Calculated properties

[HSE06] monoclinic Ga₅N₄Sb in Cm (remark: doubtful): density of states N(E) averaged over approximately E_F ± 0.2 eV = 0.080 states/eV per atom
[PBEsol] tetragonal InBa₂O₃Br in P4/nmm, ε_biax = +1% in the (001) plane: mean atomic volume = 19.8 Å³/atom
[HSE06] CuAg3O2 in C2/m: calculated band gap = 1.40 eV
[LDA] rhombohedral SrBaCl₄ in R-3m (remark: doubtful: it includes the strain energy of another functional's geometry): E_form = -2.74 eV atom⁻¹
[HSE06] TiVB4 in Immm: E_form = -0.98 eV atom⁻¹
[r2SCAN] hexagonal AgCuSr in P-6m2: electron-phonon resistivity at 300 K = 8.6 uOhm cm
[PBEsol] tetragonal AlZn₃Sr in I4mm: mean atomic volume = 20.0 Å³/atom
[PBEsol] tetragonal InSc₂YN₄ in P4/mmm: c33 = 348.4 GPa, c44 = 135.3 GPa, Poisson's ratio (Hill) = 0.220, longitudinal sound speed in the polycrystalline material = 7.859 km s⁻¹, transverse wave speed c_T in a polycrystalline solid = 4.709 km s⁻¹, θ_D from elastic constants = 670.5 K
[HSEsol+SOC] ZrTi2CuN in P4/mmm: density of states N(E) averaged over approximately E_F ± 0.2 eV = 0.409 states/eV per atom
[HISS] trigonal PbGe₂SeTe₂ in P3m1: calculated lowest direct band-gap energy E_dir = 1.180 eV
[Stillinger-Weber (force field)] trigonal ZnCd₃S₂Te₂ in P3m1: mean atomic volume = 27.8 Å³/atom
[r2SCAN] Y2O3 in Pbcn, at 5 GPa: calculated band gap = 4.94 eV; vs measured: Y2O3 (Ia-3) at ambient pressure: optical gap = 5.61 eV (polycrystal, Tauc analysis of the UV absorption edge)
[r2SCAN] cubic Ag₃PS₄ in P-43m: electron band mass = 0.36 mₑ
[r²SCAN+D3(BJ)-ATM] trigonal Zn₂BeMgTe₄ in P3m1: static dielectric constant = 9.0
[AFQMC] hexagonal BeLiAs in P6₃mc: energy of cohesion = 3.280 eV atom⁻¹
[HSE06+D3] trigonal Al₂Ca₂Se₅ in P-3m1, ε_biax = +0.5% in the (0001) plane (remark: without LO-TO splitting): highest-frequency Γ mode without LO–TO splitting = 475 1/cm
[PET-OMat-S (machine-learned potential)] orthorhombic PdCoNb in Imm2 (remark: doubtful): B_0 = 181 GPa
[HISS] tetragonal Ag₂LaSi₂ in I4/mmm: calculated band gap = 0.00 eV
[PBEsol+DMFT] Nb2AlN in R-3m: largest paramagnetic-state d-shell local moment at long times = 0.119 Bohr magnetons, largest equal-time local magnetic moment of any d shell = 1.693 Bohr magnetons, mass enhancement m*/m = 1.115
[optB88-vdW] orthorhombic AgSbS in Pnma (remark: doubtful: it includes the strain energy of another functional's geometry): E_form = -0.13 eV atom⁻¹
[HISS] CrB-type ScSi, -3% uniaxial deformation along [010] (remark: without LO-TO splitting): highest-frequency Γ mode without LO–TO splitting = 429 1/cm
[HSE06] double perovskite NbLa₂LiO₆, +3% shear deformation between [001] and [010] (remark: without LO-TO splitting): highest-frequency Γ mode without LO–TO splitting = 733 1/cm
[PBEsol] orthorhombic RhIr₂ in Immm, with the lattice vectors of Ir₂Ni: calculated band gap = 0.00 eV
[mTASK] MgAgBr3 in R-3, on the lattice of MgAgCl3: calculated lowest direct band-gap energy E_dir = 4.681 eV
[HSE06] tetragonal ZnV₃ in P4/mmm: mean atomic volume = 13.4 Å³/atom
[SevenNet-0 (machine-learned potential)] rhombohedral CsCO₃ in R-3c: B_0 = 13 GPa
[r2SCAN] Cd4GeS5 in I4/mmm: calculated band gap = 0.00 eV
[PBEsol] Ca2MoO5 in C2: modulus of rigidity (Hill average) = 30.35 GPa, Hill Young's modulus E_H = 80.78 GPa, Poisson's ratio (Hill) = 0.331, longitudinal sound speed in the polycrystalline material = 5.779 km s⁻¹, transverse wave speed c_T in a polycrystalline solid = 2.906 km s⁻¹
[PBEsol] rhombohedral LiFeBa₂ in R3m (remark: not the ground state): E_form = 0.50 eV atom⁻¹
[r2SCAN] hexagonal HfBe₅ in P6/mmm: E_form = -0.25 eV atom⁻¹
[PET-MAD-S 1.6 (machine-learned potential)] orthorhombic Ca₃MgSr₂Ba₆ in Imm2, +0.75% uniaxial deformation along [100]: lowest ω_opt(Γ) (< 0 if imaginary) = 22.20 1/cm
[GFN1-xTB (tight binding)] B1 InN, ε_biax = -0.8% in the (110) plane: lowest ω_opt(Γ) (< 0 if imaginary) = 254.7 1/cm